First-principles data

When trigonal NiCoIr2Si2 in P3m1 is calculated with HISS, the DOS near E_F (about ±0.4 eV) is 0.351 states/eV per atom. We ran BLYP+U on rhombohedral CrFrS2 in R-3m (spins parallel) and found that its maximum spin magnetic moment on a single atom is 3.394 μB. When orthorhombic GeSiCSn in I2_12_12_1 is calculated with HSE06, the largest C–ligand distance in the first coordination shell is 1.931 Å. We ran PBEsol on hexagonal Ga2PdPtTi2 in P-6m2 and found that its mean atomic volume is 14.9 Å3/atom. When orthorhombic In3S4 in Cmmm (on the lattice of Sc3S4) is calculated with r2SCAN, the DOS near E_F (about ±0.2 eV) is 0.125 states/eV per atom, the shear modulus (VRH average) is 49.10 GPa, the Hill-averaged Young's modulus is 127.3 GPa, the Voigt-Reuss-Hill Poisson ratio ν_VRH is 0.297, the v_L (polycrystal) is 5.504 km s⁻¹ and the v_t (polycrystal) is 2.960 km s⁻¹. When monoclinic HgPd8Ge2 in C2/m is calculated with SG4 (remark: doubtful: it includes the strain energy of another functional's geometry), the E_form is -0.38 eV per atom. When LuAgSi in P-62m (+3.38% shear strain between [1-100] and [11-20]) is calculated with WC, the DOS near E_F (about ±0.2 eV) is 0.153 states/eV per atom. When triclinic Sn2SSeTe2 in P1 is calculated with PBEsol, the E_form is -0.17 eV per atom. When inverse Heusler CoFe2Ge is calculated with MS-B86bl, the net magnetic moment μ is 1.26 μB/atom. As measured, CoFe2Ge (F-43m) has a saturation moment per atom of 1.35 μB (polycrystal, 5 K, SQUID magnetometry at 5 T). We ran MACE-MPA-0 (machine-learned potential) on orthorhombic Pd3Ti in Pmmn (+3% biaxial strain in the (001) plane) and found that its mean atomic volume is 15.8 Å3/atom. Measurements on unstrained Pd3Ti (Pm-3m) find a volume of 13.94 Å³/atom (diffraction). When tetragonal AuZnNi8Mg2 in P-4m2 is calculated with N12, the mean atomic volume is 12.3 Å3/atom. When monoclinic GaAl2Te3 in C2/m is calculated with LDA, the hole effective mass (harmonic mean over directions) is 0.494 m_e. We ran PBEsol on Fe5Co4Si3 in Imm2 and found that its mean atomic volume is 10.6 Å3/atom. We ran r2SCAN on NbCu2 in Immm and found that its mean atomic volume is 13.7 Å3/atom. We ran r2SCAN on Sc2S3 in Fddd and found that its unit cell dimension a is 7.421 Å, its lattice constant b is 10.43 Å, its cell length c is 22.14 Å, its density ρ is 2.886 g/cm³ and its nearest-neighbor distance averaged over all atoms is 2.564 Å. In experiments on Sc2S3 (Fddd), the density is 2.897 g/cm³ (pycnometry). When hexagonal Cu7Ag in P-6m2 is calculated with LDA, the DOS near E_F (about ±0.2 eV) is 0.320 states/eV per atom. We ran vdW-DF on Nb4CoPt3Al4 in Pm and found that its DOS near E_F (about ±0.4 eV) is 0.637 states/eV per atom. We ran r2SCAN on trigonal HgCd2MgS4 in P3m1 and found that its single-crystal elastic constant C13 is 43.74 GPa, its single-crystal elastic constant C33 is 94.23 GPa, its single-crystal elastic constant C44 is 14.68 GPa, its Voigt-Reuss-Hill Poisson ratio ν_VRH is 0.370, its v_L (polycrystal) is 4.142 km s⁻¹ and its v_t (polycrystal) is 1.880 km s⁻¹. We ran LAK on CsNa2TaSe3O in Cm and found that its m_e* is 1.33 m_e. We ran HSE06+BSE on CsCl-type magnesium monoxide and found that its BSE refractive index at 589 nm is 1.968. Experiment gives MgO (Fm-3m) a refractive index of 1.736 (mean index). We ran LDA on orthorhombic magnesium orthostannate (Mg2SnO4) in Cmc2_1 and found that its computed band gap is 2.66 eV. When tetragonal MgCu6Ge in P4/mmm is calculated with rMS-RPBEl, the DOS near E_F (about ±0.2 eV) is 0.322 states/eV per atom. We ran HSE06 on tetragonal Sr4PBiSe in I4mm and found that its mean atomic volume is 37.4 Å3/atom. When tetragonal Ni2CrMg5O8 in P4/mmm is calculated with HSE06, the net magnetic moment μ is 0.47 μB/atom. We ran r2SCAN on rhombohedral HgK4P2 in R-3m (+0.5% biaxial strain in the (11-20) plane) (remark: doubtful) and found that its hole effective mass (harmonic mean over directions) is 2.432 m_e. We ran SCAN on cubic PbGe3Te4 in Pm-3m (remark: doubtful: it includes the strain energy of another functional's geometry) and found that its E_form is -0.07 eV per atom. We ran r2SCAN on AgBi3S5 in C2/m (+1.5% biaxial strain in the (100) plane) and found that its computed band gap is 0.68 eV. Experimentally, unstrained AgBi3S5 (C2/m) has a band gap of 0.6 eV (polycrystal, 295 K, diffuse reflectance absorption edge). We ran HSE06 on chalcopyrite copper aluminium disulphide in I-42d (-1% biaxial strain in the (001) plane) and found that its mean atomic volume is 18.4 Å3/atom. Experimentally, unstrained CuAlS2 (I-42d) has a volume of 18.57 Å³/atom (diffraction). We ran GW (G₀W₀@HSE06) on trigonal IrLiS2 in P-3m1 and found that its computed direct band gap is 2.506 eV. We ran MACE-MPA-0 (machine-learned potential) on monoclinic NiRuIrSi3 in Pm (remark: without LO-TO splitting) and found that its highest-frequency Γ mode without LO–TO splitting is 339 cm^-1. We ran rev-vdW-DF2 on rhombohedral cadmium(II) selenide (CdSe) in R-3m and found that its single-crystal elastic constant C33 is 26.90 GPa, its single-crystal elastic constant C44 is 9.30 GPa and its Voigt-Reuss-Hill Poisson ratio ν_VRH is 0.294. In experiments on CdSe (P63mc), the Poisson's ratio is 0.37. We ran PBEsol on monoclinic NbTa2AsO10 in Cm and found that its mean atomic volume is 12.7 Å3/atom.